DFT results

ZrTa$_{2}$Mo$_{2}$C$_{5}$ (C2/m, monoclinic), biaxially strained by +2% in the (100) plane by DFT-PBEsol -> DOS within ~0.2 eV of E$_{F}$ 0.252 states/eV per atom, energy relative to the unstrained structure 15.35 meV atom⁻¹, average of the two in-plane principal stresses (tension taken as positive) 11.06 GPa
Fe$_{6}$GaGe (P-6m2, hexagonal), biaxially strained by -2% in the (0001) plane by DFT-r2SCAN -> DOS within ~0.2 eV of E$_{F}$ 0.549 states/eV per atom, spin polarization near the Fermi level -26.29 %, largest local spin magnetic moment μ$_{spin}$ 2.555 μ_B, energy relative to the unstrained structure 9.709 meV atom⁻¹, average of the two in-plane principal stresses (tension taken as positive) -6.794 GPa
MoCo$_{2}$CuAl$_{4}$ (R-3m, rhombohedral) by DFT-r2SCAN -> DOS within ~0.2 eV of E$_{F}$ 0.666 states/eV per atom
Pt$_{2}$Ni$_{3}$Pb$_{4}$ (P3m1, trigonal), biaxially strained by -1.5% in the (0001) plane by DFT-r2SCAN -> DOS within ~0.2 eV of E$_{F}$ 0.500 states/eV per atom, energy relative to the unstrained structure 5.663 meV atom⁻¹, average of the two in-plane principal stresses (tension taken as positive) -3.265 GPa
MgLa$_{3}$Ru (Pm-3m, cubic), biaxially strained by +1% in the (001) plane by r2SCAN+rVV10 -> DOS within ~0.2 eV of E$_{F}$ 0.907 states/eV per atom, energy relative to the unstrained structure 1.711 meV atom⁻¹, average of the two in-plane principal stresses (tension taken as positive) 0.839 GPa
Cu$_{6}$InSn (P-6m2, hexagonal), biaxially strained by +1.5% in the (0001) plane by DFT-PBEsol -> DOS within ~0.2 eV of E$_{F}$ 0.310 states/eV per atom, energy relative to the unstrained structure 3.146 meV atom⁻¹, average of the two in-plane principal stresses (tension taken as positive) 2.571 GPa
RuCoCuAl (P4mm, tetragonal), sheared by +3% between the [001] and [110] axes by DFT-r2SCAN -> DOS within ~0.2 eV of E$_{F}$ 0.729 states/eV per atom, average v$_{F}$ 3.231 10⁵ m/s, spin polarization near the Fermi level -63.59 %, largest local spin magnetic moment μ$_{spin}$ 1.400 μ_B, energy relative to the unstrained structure 5.027 meV atom⁻¹, shear stress component 4.391 GPa
CoPt$_{2}$Al$_{2}$ (Imm2, orthorhombic) by LAK -> DOS within ~0.2 eV of E$_{F}$ 0.534 states/eV per atom
NbTa3B4 (Pmm2) by DFT-r2SCAN -> DOS within ~0.2 eV of E$_{F}$ 0.202 states/eV per atom
HfZr$_{2}$CoNi$_{2}$Al$_{3}$ (Amm2, orthorhombic), biaxially strained by -1% in the (001) plane by r2SCAN+SOC -> DOS within ~0.2 eV of E$_{F}$ 0.609 states/eV per atom, energy relative to the unstrained structure 2.366 meV atom⁻¹, average of the two in-plane principal stresses (tension taken as positive) -2.355 GPa
Sc$_{6}$Bi$_{2}$P (P-62m, hexagonal) by DFT-r2SCAN -> DOS within ~0.2 eV of E$_{F}$ 1.090 states/eV per atom
Ru$_{3}$Si (Fm-3m, cubic) by TM -> DOS within ~0.2 eV of E$_{F}$ 1.231 states/eV per atom, average v$_{F}$ 2.575 10⁵ m/s, spin polarization near the Fermi level 13.09 %, largest local spin magnetic moment μ$_{spin}$ 1.074 μ_B
CrRu$_{3}$ (Imm2, orthorhombic) by mBEEF -> DOS within ~0.2 eV of E$_{F}$ 0.940 states/eV per atom, average v$_{F}$ 4.221 10⁵ m/s
Au$_{4}$Ga$_{3}$Bi$_{3}$ (P3m1, trigonal) by AM05 -> DOS within ~0.2 eV of E$_{F}$ 0.386 states/eV per atom
MnFe$_{3}$Co$_{3}$Pt (P4mm, tetragonal) by DFT-PBEsol (remark: not the ground state) -> DOS within ~0.2 eV of E$_{F}$ 1.128 states/eV per atom, spin polarization near the Fermi level -7.22 %, largest local spin magnetic moment μ$_{spin}$ 2.961 μ_B, MAE (positive for easy axis) 0.595 meV atom⁻¹, magnetocrystalline anisotropy energy per unit volume (positive values favor an easy axis) 8.210 MJ/m³, orbital moment of the most magnetic element 0.095 μ_B
LaAgSbF (P4/nmm), -3% uniaxial strain along [001] by PBEsol+D3(BJ) -> DOS within ~0.2 eV of E$_{F}$ 0.035 states/eV per atom
Mo$_{2}$Co$_{3}$ (R-3m, rhombohedral) by DFT-r2SCAN -> DOS within ~0.2 eV of E$_{F}$ 0.813 states/eV per atom, spin polarization near the Fermi level -20.87 %, largest local spin magnetic moment μ$_{spin}$ 1.853 μ_B
CoNi (R-3m, rhombohedral) by DFT-PBEsol -> DOS within ~0.2 eV of E$_{F}$ 1.076 states/eV per atom, average v$_{F}$ 3.459 10⁵ m/s, spin polarization near the Fermi level -70.57 %, largest local spin magnetic moment μ$_{spin}$ 1.640 μ_B, structural energy difference relative to the P4/nmm form 8.71 meV atom⁻¹; vs experimental value: CoNi (alloy, Fm-3m): ordered moment = 1.8 μB (for Co, neutron diffuse scattering)
MgLuNi$_{2}$P$_{2}$ (P-3m1, trigonal), cell parameters taken from MgLaNi$_{2}$P$_{2}$ by DFT-r2SCAN -> DOS within ~0.2 eV of E$_{F}$ 0.595 states/eV per atom
Mg$_{2}$Y$_{3}$ (P4/mmm, tetragonal), P = 6 GPa by optPBE-vdW -> DOS within ~0.2 eV of E$_{F}$ 1.182 states/eV per atom
LaPt$_{2}$Zn$_{2}$ (P4/mmm, tetragonal) by DFT-r2SCAN -> DOS within ~0.2 eV of E$_{F}$ 0.458 states/eV per atom
SiGe2C (P3m1) by mBEEF -> DOS within ~0.2 eV of E$_{F}$ 0.213 states/eV per atom
Pd3Si (Pm-3m) by DFT-HSE06 -> DOS within ~0.2 eV of E$_{F}$ 0.230 states/eV per atom, average v$_{F}$ 2.941 10⁵ m/s, Hill-averaged shear modulus G$_{H}$ 69.95 GPa, Young's modulus E in the Hill approximation 187.3 GPa, elastic modulus C$_{11}$ 264.2 GPa, elastic modulus C$_{12}$ 159.2 GPa
La$_{4}$Al$_{2}$O (I4/mmm, tetragonal) by DFT-PBEsol -> DOS within ~0.2 eV of E$_{F}$ 0.960 states/eV per atom